DFT results

Y3ScP4 [Pm-3m] / r2SCAN / isotropic shear modulus μ (Hill approximation) 64.70 GPa / isotropic Young's modulus in the Voigt–Reuss–Hill (VRH) scheme 157.1 GPa / elastic tensor component C11 210.1 GPa / elastic tensor component C12 32.48 GPa / elastic tensor component C44 52.24 GPa / VRH Poisson's ratio 0.214
tetragonal Co3V13 [P4/mmm] / MACE-MPA-0 (machine-learned potential) / isotropic shear modulus μ (Hill approximation) 63.01 GPa / isotropic Young's modulus in the Voigt–Reuss–Hill (VRH) scheme 171.4 GPa / elastic tensor component C11 293.8 GPa / elastic tensor component C12 158.9 GPa / elastic tensor component C13 162.3 GPa / elastic tensor component C33 282.0 GPa
cubic Sr2Si [Fm-3m], same cell size and shape as Ca2Si / r2SCAN / isotropic shear modulus μ (Hill approximation) 20.37 GPa / isotropic Young's modulus in the Voigt–Reuss–Hill (VRH) scheme 54.91 GPa / elastic tensor component C11 96.17 GPa / elastic tensor component C12 42.02 GPa / elastic tensor component C44 16.82 GPa
tetragonal Co2Fe2N [P4/mmm] / MACE-MPA-0 (machine-learned potential) / isotropic shear modulus μ (Hill approximation) 95.95 GPa / isotropic Young's modulus in the Voigt–Reuss–Hill (VRH) scheme 249.9 GPa / elastic tensor component C11 311.8 GPa / elastic tensor component C12 131.8 GPa / elastic tensor component C13 159.1 GPa / elastic tensor component C33 393.1 GPa
tetragonal Sc2LaS4Cl [P4/mmm] / PBE / isotropic shear modulus μ (Hill approximation) 16.09 GPa / isotropic Young's modulus in the Voigt–Reuss–Hill (VRH) scheme 44.10 GPa / elastic tensor component C11 90.81 GPa / elastic tensor component C12 61.19 GPa / elastic tensor component C13 35.09 GPa
β-GeTe / PET-OMAD-S (machine-learned potential) / isotropic shear modulus μ (Hill approximation) 31.52 GPa / isotropic Young's modulus in the Voigt–Reuss–Hill (VRH) scheme 78.92 GPa / elastic tensor component C11 152.6 GPa / elastic tensor component C12 3.16 GPa / elastic tensor component C44 16.12 GPa; vs experimental value: GeTe (R3m): shear modulus = 20 GPa (resonant ultrasound spectroscopy at room temperature), Young's modulus = 50.9 GPa (resonant ultrasound spectroscopy at room temperature)
BaAlGaO3H2 [P-62c] / SevenNet-0 (machine-learned potential) / isotropic shear modulus μ (Hill approximation) 31.74 GPa / isotropic Young's modulus in the Voigt–Reuss–Hill (VRH) scheme 83.72 GPa / elastic tensor component C11 125.0 GPa / elastic tensor component C12 84.58 GPa / elastic tensor component C13 47.17 GPa / elastic tensor component C33 101.4 GPa
rhombohedral Pt2AgNi [R-3m] / MACE-MPA-0 (machine-learned potential) / isotropic shear modulus μ (Hill approximation) 62.38 GPa / isotropic Young's modulus in the Voigt–Reuss–Hill (VRH) scheme 168.4 GPa / elastic tensor component C11 314.2 GPa / elastic tensor component C12 158.1 GPa / elastic tensor component C13 120.2 GPa / elastic tensor component C33 267.6 GPa